Formula	Space group	System	observed	Method	Remark	Result
P₄Sn₃	P4̄3m, cubic	-	-	PET-OMat-S (machine-learned potential)	-	bulk modulus 39 GPa
CsFI	I4/mmm, tetragonal	-	-	PET-MAD-S 1.6 (machine-learned potential)	-	shear modulus (Hill average) 6.65 GPa; Young's modulus (Hill average) 17.79 GPa; elastic constant C11 23.14 GPa; elastic constant C12 9.72 GPa; elastic constant C13 13.77 GPa; elastic constant C33 60.60 GPa
MoNbSi₄	C2/m, monoclinic	at 6 GPa	-	HSE06	-	volume 13 Å³ per atom
GaVO4	Cmcm	-	-	RPA@r2SCAN	-	formation energy -2.2 eV per atom
Br₅MoORb₂	I4mm, tetragonal	-	-	MACE-MPA-0 (machine-learned potential)	doubtful: it relaxed to a cell whose proportions differ from the given one's by over 8%	lowest optical phonon at the zone centre (negative if imaginary) -26.90 cm⁻¹
CdGeSe₇Zn₅	R3m, rhombohedral	-	-	LDA	doubtful: it includes the strain energy of another functional's geometry	formation energy -0.5 eV per atom
AgAsO₄Sr	Cmcm, orthorhombic	-	-	MS-B86bl	-	calculated band gap 1.7 eV
Co₃Fe₂Ni	P4mm, tetragonal	-	-	PBEsol	-	density of states within about 0.2 eV of the Fermi level 1.003 states/eV per atom; spin polarisation near the Fermi level -53.49 %; shear modulus (Hill average) 82.57 GPa; Young's modulus (Hill average) 220.0 GPa; elastic constant C11 399.6 GPa; elastic constant C12 83.86 GPa
D019 Co₃Mo	-	-	formation enthalpy = -21.2 kJ/mol, or -0.05493 eV/atom (298 K, solid-electrolyte emf data)	PBEsol	-	formation energy -0.1 eV per atom
ZrNb4	C2/m	-	-	PBEsol	without LO-TO splitting	highest zone-center phonon frequency 173 cm⁻¹
AlBa₂NbO₆	Fm3̄m, cubic	-1.2% uniaxial deformation along [111]	-	r2SCAN	-	calculated band gap 3.4 eV
Mg2Sb2O7	C2/m	-	-	optB86b-vdW+U	-	mean electron effective mass 0.34 electron masses
As₂B₅N₃	Imm2, orthorhombic	keeping the B₅N₃P₂ lattice	-	TASK	-	calculated band gap 0.0 eV
Zr2S3Te	Pmn21	-	-	r2SCAN+rVV10	doubtful: the gap is so narrow that the bands may be crossed or inverted	calculated band gap 0.1 eV
AsSbSc₂Se₆	Pm, monoclinic	-	-	PBEsol	doubtful	mean electronic relative permittivity 14.58; long-wavelength refractive index (mean over directions) 3.818
AuHfIn	F4̄3m, cubic	-	-	PBEsol	-	hole mass (harmonic mean over directions) 0.537 m_e; shear modulus (Hill average) 58.26 GPa; Young's modulus (Hill average) 151.7 GPa; elastic constant C11 187.6 GPa; elastic constant C12 97.40 GPa